Computed values

ordered Ta0.5Nb0.5W (P4/mmm)
functional: PBEsol
lattice constant a: 4.537 Å
lattice constant c: 3.203 Å
density: 16.15 g/cm³
mean distance to the nearest neighbour: 2.777 Å

Lu (P63/mmc)
functional: PBEsol
lattice constant a: 3.447 Å
lattice constant c: 5.345 Å
density: 10.56 g/cm³
mean distance to the nearest neighbour: 3.332 Å
shortest distance from Lu to its first shell of neighbours: 3.332 Å
longest distance from Lu to its first shell of neighbours: 3.447 Å
observed: a = 3.505, c = 5.549 Å (hcp, 297 K), density = 9.841 g/cm³ (hexagonal)

epsilon-TiH2 (I4/mmm), at 5 GPa
functional: PBEsol
lattice constant a: 3.153 Å
lattice constant c: 4.070 Å
density: 4.095 g/cm³
mean distance to the nearest neighbour: 1.876 Å
shortest distance from H to its first shell of neighbours: 1.876 Å
longest distance from H to its first shell of neighbours: 2.229 Å
observed: TiH2 (face-centred tetragonal, I4/mmm) at ambient pressure: density = 3.91 g/cm³; TiH2 (ε, face-centred tetragonal, I4/mmm) at ambient pressure: a = 4.44 Å (face-centred tetragonal cell, cathodically formed hydride layer)

perovskite caesium cadmium fluoride
functional: r2SCAN
lattice constant a: 4.488 Å
density: 5.555 g/cm³
mean distance to the nearest neighbour: 2.430 Å
observed: a = 4.467 Å (cubic perovskite, 300 K, synchrotron powder x-ray diffraction), density = 5.639 g/cm³ (perovskite (cubic), 298 K, X-ray)

FeAsS (P21/c)
functional: PBEsol
lattice constant a: 5.661 Å
lattice constant b: 5.593 Å
lattice constant c: 5.684 Å
density: 6.491 g/cm³
mean distance to the nearest neighbour: 2.224 Å
β of the conventional cell: 112.2 °
observed: a = 5.761, b = 5.684, c = 5.767 Å (single crystal, 298 K, single-crystal X-ray diffraction, on the paper's own axes), density = 6 g/cm³ (arsenopyrite)

ordered Mg0.5Zn0.5O (R-3m)
functional: PBEsol
lattice constant a: 3.006 Å
lattice constant c: 14.62 Å
density: 5.300 g/cm³
mean distance to the nearest neighbour: 2.111 Å

L12 ScAl3 (Pm-3m), +0.8% biaxial strain in the (111) plane
functional: PBEsol
lattice constant a: 4.089 Å
density: 3.059 g/cm³
mean distance to the nearest neighbour: 2.880 Å
shortest distance from Sc to its first shell of neighbours: 2.880 Å
longest distance from Sc to its first shell of neighbours: 2.902 Å
strain normal to the (111) plane: -0.375 %
observed: unstrained ScAl3 (Cu3Au type, Pm-3m): a = 4.1 Å; unstrained ScAl3 (Pm-3m): density = 3.032 g/cm³ (X-ray density)

breithauptite (nickel monoantimonide) (P63/mmc), +1.5% uniaxial strain along [0001]
functional: PBEsol
lattice constant a: 3.898 Å
lattice constant c: 5.148 Å
density: 8.846 g/cm³
mean distance to the nearest neighbour: 2.583 Å
shortest distance from Sb to its first shell of neighbours: 2.593 Å
longest distance from Sb to its first shell of neighbours: 2.593 Å
observed: unstrained NiSb (NiAs type, P63/mmc): a = 3.942, c = 5.155 Å; unstrained NiSb (breithauptite, P63/mmc): density = 8.639 g/cm³ (X-ray density)

ScAgSe2 (P-3m1), -0.75% biaxial strain in the (0001) plane
functional: PBEsol
lattice constant a: 3.828 Å
lattice constant c: 6.507 Å
density: 6.250 g/cm³
mean distance to the nearest neighbour: 2.721 Å
shortest distance from Sc to its first shell of neighbours: 2.698 Å
longest distance from Sc to its first shell of neighbours: 2.698 Å
observed: unstrained ScAgSe2 (orthorhombic, AgErSe2 type, P212121): density = 5.33 g/cm³ (X-ray density)

defect chalcopyrite cadmium selenogallate (I-4)
functional: PBEsol
lattice constant a: 5.728 Å
lattice constant c: 10.78 Å
density: 5.330 g/cm³
mean distance to the nearest neighbour: 2.453 Å
observed: a = 5.743, c = 10.73 Å (defect chalcopyrite, 298 K), density = 5.32 g/cm³ (defect chalcopyrite)

Ti2Cd (I4/mmm)
functional: PBEsol
lattice constant a: 2.822 Å
lattice constant c: 13.25 Å
density: 6.550 g/cm³
mean distance to the nearest neighbour: 2.799 Å
observed: a = 2.865, c = 13.42 Å (powder, X-ray diffraction)

zinc(II) oxide, +1.2% biaxial strain in the (0001) plane
functional: PBEsol
lattice constant a: 3.270 Å
lattice constant c: 5.150 Å
density: 5.667 g/cm³
mean distance to the nearest neighbour: 1.978 Å
shortest distance from O to its first shell of neighbours: 1.978 Å
longest distance from O to its first shell of neighbours: 1.985 Å
observed: unstrained ZnO (P63mc): a = 3.249 Å; unstrained ZnO (zincite, P63mc): density = 5.6 g/cm³ (synthetic)

zirconium orthosilicate (I41/amd), at 5 GPa
functional: PBEsol
lattice constant a: 6.563 Å
lattice constant c: 5.957 Å
density: 4.746 g/cm³
mean distance to the nearest neighbour: 1.705 Å
shortest distance from Si to its first shell of neighbours: 1.625 Å
longest distance from Si to its first shell of neighbours: 1.625 Å
observed: ZrSiO4 (zircon, I41/amd) at ambient pressure: a = 6.58, c = 5.93 Å, density = 4.7 g/cm³ (298 K)

Al2PSb (P-4m2), -1.2% uniaxial strain along [110]
functional: PBEsol
lattice constant a: 4.091 Å
lattice constant c: 5.848 Å
density: 3.508 g/cm³
mean distance to the nearest neighbour: 2.469 Å
shortest distance from P to its first shell of neighbours: 2.421 Å
longest distance from P to its first shell of neighbours: 2.421 Å

rubidium azide (P4/mmm), at 4 GPa
functional: r2SCAN
lattice constant a: 3.514 Å
lattice constant c: 5.502 Å
density: 3.117 g/cm³
mean distance to the nearest neighbour: 1.619 Å
shortest distance from Rb to its first shell of neighbours: 2.940 Å
longest distance from Rb to its first shell of neighbours: 2.940 Å
observed: RbN3 (tetragonal, I4/mcm) at ambient pressure: density = 2.79 g/cm³ (298 K)

GaBP2 (P-4m2), at 1.5 GPa
functional: PBEsol
lattice constant a: 3.457 Å
lattice constant c: 5.114 Å
density: 3.872 g/cm³
mean distance to the nearest neighbour: 2.094 Å
shortest distance from B to its first shell of neighbours: 2.032 Å
longest distance from B to its first shell of neighbours: 2.032 Å